Q: What does PBE+D3(BJ) give for Ta3MoS7Se (P3m1)?
A: The volume is 18.8 Å³ per atom.

Task: estimate the PBE result for Sr2TiRuO6 (P4/mmm, no. 123) (at 4 GPa).
Answer: lattice constant a 3.899 Å, lattice constant c 7.878 Å, density 5.825 g/cm³, mean distance to the nearest neighbour 2.105 Å, shortest distance from Sr to its first shell of neighbours 2.745 Å and longest distance from Sr to its first shell of neighbours 2.798 Å

Task: estimate the PBE result for CuIn (R-3m) (at 20 GPa) (remark: without LO-TO splitting).
Answer: highest zone-center phonon 253 cm⁻¹

Q: What does PBE0@PBE give for ordered W0.5Mo0.5O3 (Imma, no. 74) (applied [010]–[001] shear of +5.4%)?
A: The computed smallest direct gap is 2.391 eV.

Task: estimate the PET-MAD-S 1.6 (machine-learned potential) result for YSc2InN4 (I4/mmm, no. 139).
Answer: shear modulus (Hill average) 122.5 GPa, Young's modulus (Hill average) 300.2 GPa, elastic constant C11 330.9 GPa, elastic constant C12 93.02 GPa, elastic constant C13 113.6 GPa and elastic constant C33 337.8 GPa

Q: What does PBE give for double perovskite Ba2NiMoO6 (remark: not the ground state)?
A: The largest spin moment on one atom is 1.581 μB.
In the lab, it shows an ordered moment of 2.04 μB (for Ni, neutron powder diffraction).

Q: What does PBEsol give for ScGa2N3 (Imm2, no. 44)?
A: The volume is 12.3 Å³ per atom.

Q: What does PBEsol give for La2ScTiO6 (P4/mmm)?
A: The density of states within about 0.2 eV of the Fermi level is 0.477 states/eV per atom, the spin polarisation near the Fermi level is 12.76 % and the largest spin moment on one atom is 0.149 μB.

Task: estimate the LDA result for Ga2ScBN4 (Cm).
Answer: computed band gap 2.20 eV

Q: What does PBEsol give for B1 GdAs?
A: The density is 7.876 g/cm³, the mean distance to the nearest neighbour is 2.903 Å, the lattice constant a is 5.807 Å and the mean distance from the As site to its 6 nearest neighbours is 2.903 Å.
In experiments on it, a = 5.86 Å.

Task: estimate the PBE result for W3Ag (P2/m) (-3% uniaxial strain along [010]).
Answer: longest distance from Ag to its first shell of neighbours 3.413 Å and mean transverse strain 1.483 %

Task: estimate the PET-MAD-S 1.6 (machine-learned potential) result for ordered Sc0.75In0.25N (Pm-3m, no. 221).
Answer: bulk modulus 197 GPa

Task: estimate the rigid-ion Morse (force field) result for Sn2SiGeO8 (Immm) (+2% biaxial strain in the (001) plane).
Answer: energy relative to the unstrained cell 16.40 meV/atom and mean in-plane stress, positive in tension 12.15 GPa

Q: What does LAK give for Li5TaS5 (C2/m, no. 12) (remark: doubtful)?
A: The electron effective mass is 0.52 electron masses.

Task: estimate the PBE result for alpha-AlF3 (R-3c).
Answer: density 3.003 g/cm³, mean distance to the nearest neighbour 1.823 Å, lattice constant a 5.050 Å, lattice constant c 12.61 Å and mean distance from the Al site to its 6 nearest neighbours 1.823 Å
Experiment gives it a density of 3.1 g/cm³ (trigonal) and a = 4.92 Å (hexagonal).

Q: What does PBE+D3(BJ) give for fcc Cu (at 4 GPa)?
A: The volume is 11.0 Å³ per atom.
In experiments on Cu (Fm-3m) at ambient pressure, the volume is 11.83 Å³/atom (diffraction).